crystal, space group, case, experiment, functional, remark, result
In₄Cu₂Ni, "R3̄m, No. 166", -, -, GGA-PBEsol, -, lowest zone-center optical phonon frequency (negative if imaginary) 76.81 cm^-1
MnK₂Cl₄Br₂, "I4/mmm, No. 139", -, -, r2SCAN+rVV10, -, largest local magnetic moment (spin contribution) 3.123 Bohr magnetons
Ag4CaP2, R-3m, -, -, HSE12s+SOC, -, volume 19 Å³/atom
BaNa₄Sb₂, "R3̄m, No. 166", -, -, PET-MAD-S 1.6 (machine-learned potential), -, C44 15.39 GPa; Poisson's ratio (Hill) 0.195; longitudinal sound velocity v_l (polycrystalline) 3.652 km/s; shear sound speed (polycrystalline) 2.247 km/s; Debye temperature (elastic) 233.5 K
Na₂O, "P4₂/mnm, No. 136", -, Na2O (Fm-3m): volume 14.25 Å³/atom (diffraction), BEEF-vdW, -, volume 17 Å³/atom
YAgSe2, P3m1, on the lattice of YAgS2, -, SCAN+rVV10, -, calculated direct band gap 2.329 eV
AlTlLi₂Se₄, "I4̄, No. 82", (001)-plane biaxial strain: -2%, -, GGA-PBEsol, -, calculated direct band gap 1.447 eV
SbTe₂, "C2/m, No. 12", -, -, HSE12s, -, density of states within about 0.2 eV of the Fermi energy 0.390 states/eV per atom
ordered Zr₀.₅Ti₀.₅SeTe, "P2/m, No. 10", -, -, r2SCAN+D3(BJ), -, calculated electronic band gap 0.0 eV
Cu2MgGeTe4, I-4, -, -, r²SCAN, -, formation energy from the elements -0.3 eV/atom
Ta2VPd9, P-3m1, -, -, HSE, -, calculated electronic band gap 0.0 eV
InSbS4, I-4, -, -, PET-OMat-S (machine-learned potential), -, Voigt–Reuss–Hill shear modulus 5.83 GPa; aggregate Young's modulus Y (VRH) 14.74 GPa; C11 18.14 GPa; C12 1.17 GPa; C13 11.09 GPa; C33 19.97 GPa
B3PAsSb, Cm, -, -, r²SCAN, -, lattice parameter a 11.38 Å; cell length b 3.426 Å; lattice constant c 4.867 Å; ρ 5.035 g cm⁻³; mean NN distance 2.029 Å; cell angle beta (conventional cell) 115.3 deg
Sn₂Pb₃SeTe₄, "I4mm, No. 107", [100] axis strained uniaxially by +1.2%, -, r²SCAN, -, energy difference ΔE with respect to the unstrained lattice 0.747 meV per atom; axial stress under uniaxial loading (tensile positive) 0.610 GPa
Ca₃LaSrBa, "I4/mmm, No. 139", -, -, mBEEF, doubtful: it includes the strain energy of another functional's geometry, formation energy from the elements 0.1 eV/atom
PdCoTi₂La, "I4mm, No. 107", -, -, GGA-PBEsol, -, lowest zone-center optical phonon frequency (negative if imaginary) 111.9 cm^-1